DFT results

BeZnSeTe (P3m1) (+0.75% biaxial strain in the (0001) plane) was studied in DFT-PBE, where its average volume per atom equals 23.4 Å³ per atom.
Within PET-OMat-S (machine-learned potential), B2 NiAl (Pm-3m, no. 221) (under biaxial strain of +0.8% in the (111) plane) is found to have a strain energy Es of 1.663 meV atom⁻¹ and an avg. in-plane stress (+ = tension) of 2.748 GPa.
Within GLLB-SC, RuSi (P213) (on the lattice of FeSi) is found to have a calculated min. direct gap of 0.428 eV.
Within DFT-PBE, FePdAgIn (F-43m, no. 216) (at 8 GPa) is found to have a DOS(EF) of 0.635 states/eV per atom, an avg. Fermi velocity vF of 4.196 10⁵ m/s, a spin polarization near the Fermi level of -52.04 % and a largest atomic spin magnetic moment of 2.933 μ_B.
Within DFT-PBE, InScO₃ (C2/m, no. 12) (under biaxial strain of +1% in the (010) plane) is found to have a unit-cell parameter a of 12.22 angstrom, a b-axis length of 3.232 angstrom, a lattice parameter c of 6.971 angstrom, a crystal density of 5.213 g/cc, an average nearest-neighbor distance ⟨dNN⟩ of 2.080 angstrom and a minimum distance from Sc to its nearest neighbors of 2.020 angstrom.
hexagonal CdS was studied in PBEsol0, where its calculated min. direct gap equals 2.578 eV. In experiments on it, the band gap is 2.42 eV.
Within PBE+D3(BJ), Bi₂Se₃ (Pnma, no. 62) (-4.5% biaxial strain parallel to (010), zero out-of-plane strain) is found to have an average nearest-neighbor distance ⟨dNN⟩ of 2.810 angstrom, a minimum distance from Bi to its nearest neighbors of 2.770 angstrom and a longest Bi bond length in the first coordination shell of 3.212 angstrom.
Within rev-vdW-DF2, WNbP2Cl2 (P-6m2) is found to have an electronic density of states near the Fermi level (within about 0.2 eV) of 0.548 states/eV per atom.
BC8 Si was studied in DFT-r2SCAN, where its K0 equals 93 GPa. As measured, it has a bulk modulus of 117 GPa (Si-III (bc8), pressure derivative fixed at 5, compression).
Within DFT-PBE, Sc₂CS (R3m, no. 160) (remark: without LO-TO splitting) is found to have a highest phonon wavenumber at q = 0 (without LO–TO splitting) of 650 cm-1.
Within DFT (LDA), MgCd₅Se₅Te (Cm, no. 8) is found to have a CBM effective mass of 0.06 m_e.
Within DFT-PBE, PbHgS₂ (I4/mcm, no. 140) (remark: doubtful: the gap is so narrow that the bands may be inverted) is found to have a CBM effective mass of 0.28 m_e.
α-Mg₃Sb₂ was studied in PET-OMat-S+D3(BJ) (machine-learned potential), where its K0 equals 49 GPa. Experimentally, it has a bulk modulus of 38 GPa (trigonal CaAl2Si2-type, 300 K, equation of state fit to powder XRD).
Within PBE0, Ca2TiSnO6 (P4/mmm) is found to have a calculated E_gap of 4.09 eV.
Within SCAN, HfZrN2 (Pmmn) (-1% biaxial strain in the (001) plane) is found to have an electronic density of states near the Fermi level (within about 0.2 eV) of 0.242 states/eV per atom.
GaAl₂N₃ (P3m1, no. 156) (ordered P3m1 structure with 33% unlike-atom pairs) was studied in DFT (LDA), where its calculated min. direct gap equals 3.306 eV. As measured, GaAl2N3 (alloy, P63mc) has a band gap of 4.87 eV (film, optical transmittance and reflectance).